formula & space group & case & functional & remark & result & experiment \\
\hline
Mg2GeSiO6 & Cc & - & r2SCAN & - & mean electron effective mass 0.46 electron masses & - \\
TaCo$_2$ & Fd$\bar{3}$m & - & EAM (force field) & without LO-TO splitting & highest zone-center phonon frequency 424 cm⁻¹ & - \\
PbSrSn$_2$O$_6$ & P$\bar{6}$m2 & at 6 GPa & r2SCAN & - & lattice constant a 5.542 Å; lattice constant c 5.359 Å; density 7.318 g/cm³; mean distance to the nearest neighbour 2.207 Å; shortest distance from Sn to its first shell of neighbours 2.064 Å; longest distance from Sn to its first shell of neighbours 2.069 Å & - \\
TaWSi$_2$ & P4/mmm & - & MACE-MPA-0 (machine-learned potential) & - & shear modulus (Hill average) 58.25 GPa; Young's modulus (Hill average) 148.9 GPa; elastic constant C11 218.2 GPa; elastic constant C12 184.3 GPa; elastic constant C13 -28.44 GPa; elastic constant C33 324.2 GPa & - \\
B2 IrAl & Pm$\bar{3}$m & - & rev-vdW-DF2 & - & volume 14 Å³ per atom & - \\
ferrous oxide & P4$_2$/mmc & - & PBEsol & not the ground state & volume 10 Å³ per atom & FeO (R-3m): volume 10.07 Å³/atom (8 K, diffraction) \\
Pb$_2$TiBiO$_6$ & Fm$\bar{3}$m & - & SevenNet-0 (machine-learned potential) & - & lowest optical phonon at the zone centre (negative if imaginary) -176.6 cm⁻¹ & - \\
SbMoN & P4/nmm & - & PBEsol & - & density of states within about 0.2 eV of the Fermi level 0.283 states/eV per atom; Drude plasma energy (mean over directions) 1.561 eV; Drude plasma energy (in the basal plane) 1.883 eV; Drude plasma energy (along c) 0.468 eV; resistivity times mean free path, ρλ (mean over directions) 44.05 10⁻¹⁶ Ω m²; resistivity times mean free path, ρλ (in the basal plane) 32.16 10⁻¹⁶ Ω m² & - \\
SbI$_3$Cl$_8$ & P$\bar{1}$ & - & optB88-vdW & doubtful & hole mass (harmonic mean over directions) 3.015 m_e & - \\
Ag$_2$InAlO$_4$ & P$\bar{6}$m2 & - & MACE-MPA-0+D3(BJ) (machine-learned potential) & - & lowest optical phonon at the zone centre (negative if imaginary) 23.42 cm⁻¹ & - \\
ScGaAlN$_3$ & Imm2 & -1% biaxial strain in the (001) plane & LDA & - & energy relative to the unstrained cell 3.709 meV/atom; mean in-plane stress, positive in tension -5.777 GPa & - \\
Ca$_3$ZnO$_4$ & Pm$\bar{3}$m & - & revPBE & - & hole mass (harmonic mean over directions) 1.088 m_e & - \\
Sn$_6$C$_5$Ge & P3m1 & at 8 GPa & PBE+D3 & - & volume 17 Å³ per atom & - \\
Ba$_4$Cu$_2$O$_3$Se$_3$ & Cm & - & HSEsol & - & computed band gap 0.7 eV & - \\
Cs2AgBiBr6 & Fm-3m & - & revPBE & - & computed smallest direct gap 2.346 eV & Cs2AgBiBr6 (Fm-3m): smallest direct gap 2.5 eV (film, optical absorption) \\
HoFeAl & Amm2 & - & PBE & - & volume 18 Å³ per atom & - \\
wurtzite aluminium phosphide & P6$_3$mc & - & MACE-MPA-0 (machine-learned potential) & - & elastic constant C44 36.48 GPa; Poisson's ratio (Hill average) 0.297; Vickers hardness (empirical estimate) 6.500 GPa; longitudinal speed of sound in a polycrystal 8.032 km/s; transverse speed of sound in a polycrystal 4.313 km/s; elastic Debye temperature 521.4 K & AlP (F-43m): Debye temperature 687 K (300 K); AlP (zincblende, F-43m): Knoop hardness 500 kgf/mm² (300 K) \\
HgCdSeTe & Pmm2 & - & SevenNet-l3i5 (machine-learned potential) & - & volume 33 Å³ per atom & - \\
PtHg$_2$ & Fm$\bar{3}$m & - & PET-OMat-S (machine-learned potential) & without LO-TO splitting & highest zone-center phonon frequency 108 cm⁻¹ & - \\
GaVC2 & Cm & (001) biaxial strain, ε∥ = +4.5%, ε⊥ = 0 & r2SCAN & doubtful & hole mass (harmonic mean over directions) 1.317 m_e & - \\
BaTi2ZrO6 & R32 & at 6 GPa & BLYP & - & density of states within about 0.2 eV of the Fermi level 0.491 states/eV per atom; spin polarisation near the Fermi level 46.65 %; largest spin moment on one atom 0.609 μB & - \\
LiAgF$_4$ & P2$_1$/c & - & r2SCAN+D3(BJ) & - & volume 13 Å³ per atom & - \\
CoCuSi4 & R-3m & at 8 GPa & PBEsol & - & change in volume -4.733 % & - \\
Ti4Al2CN & P-3m1 & -0.5% uniaxial strain along [1-100] & PET-OMAD-S (machine-learned potential) & - & energy relative to the unstrained cell 0.236 meV/atom; uniaxial stress, positive in tension -1.163 GPa & - \\
Ge8SSe7 & Cm & -0.75% uniaxial strain along [010] & HSE06@PBE & - & computed smallest direct gap 1.464 eV & - \\
VAsBr & P3m1 & - & optB88-vdW & - & density of states within about 0.2 eV of the Fermi level 0.713 states/eV per atom; mean Fermi velocity 2.109 10⁵ m/s; spin polarisation near the Fermi level 26.00 %; largest spin moment on one atom 0.723 μB & - \\
RbSrCoO$_3$ & Cmce & - & PBE+U & - & formation energy -2.0 eV per atom & - \\
MgO & P42/mnm & on the lattice of ZnO & r2SCAN & - & computed smallest direct gap 4.150 eV & unstrained MgO (Fm-3m): band gap 8.0 eV (probably optical gap) \\
Hf$_3$ZrO$_8$ & P1 & - & PBE & - & computed band gap 3.9 eV & - \\
GaAlN2 & P3m1 & P3m1 order with 50% unlike pairs & HSE06@PBE & - & computed band gap 4.2 eV & - \\
BaCdF$_4$ & P4/mmm & - & PBE & without LO-TO splitting & highest zone-center phonon frequency 354 cm⁻¹ & - \\
Zn$_3$CTe & Pmmm & at 8 GPa & r2SCAN+D3(BJ) & - & density of states within about 0.2 eV of the Fermi level 0.196 states/eV per atom & - \\